Calculated properties

With DFT (r2SCAN), we obtain for 2H delafossite copper aluminum dioxide a theoretical bandgap of 2.26 eV.
Calculations on orthorhombic cesium mercury scandium selenide CsHgScSe3 (Pnma) with hybrid DFT (HSE06) yield a theoretical bandgap of 2.04 eV.
Calculations on monoclinic Zn6Ge3Se5S7 (Cm) with hybrid DFT (HSE06) yield a theoretical bandgap of 3.11 eV.
Calculations on orthorhombic IrPS (Pmn2_1) with hybrid DFT (HSE06) yield a theoretical bandgap of 2.09 eV.
Calculations on orthorhombic lithium sulfocyanate (Amm2) with r2SCAN+rVV10 yield a theoretical bandgap of 3.08 eV.
Calculations on monoclinic sodium magnesium tin sulfide Na2MgSnS4 (P2/m) with G0W0 with spin-orbit coupling yield a theoretical bandgap of 2.25 eV.
Calculations on Zr3Mo2Al3B (P63/mcm) with DFT (r2SCAN) yield a theoretical bandgap of 0.00 eV.
With hybrid DFT (HSE06), we obtain for trigonal Hf2(CN2)N2 (P-3m1) a theoretical bandgap of 3.54 eV.
With DFT (r2SCAN), we obtain for rhombohedral NaTlS2O6 (R3m) a theoretical bandgap of 4.90 eV.
With r2SCAN+rVV10, we obtain for monoclinic silver tantalum sulfide AgTa4S8 (Pm) a theoretical bandgap of 0.00 eV.
With hybrid DFT (HSE06), we obtain for triclinic HgSbS3 (P-1) a theoretical bandgap of 1.92 eV.
Calculations on matlockite (lead chloride fluoride) with DFT (r2SCAN) yield a theoretical bandgap of 3.90 eV. As measured, PbClF (P4/nmm) has an optical gap of 4.59 eV (single crystal, transmission edge).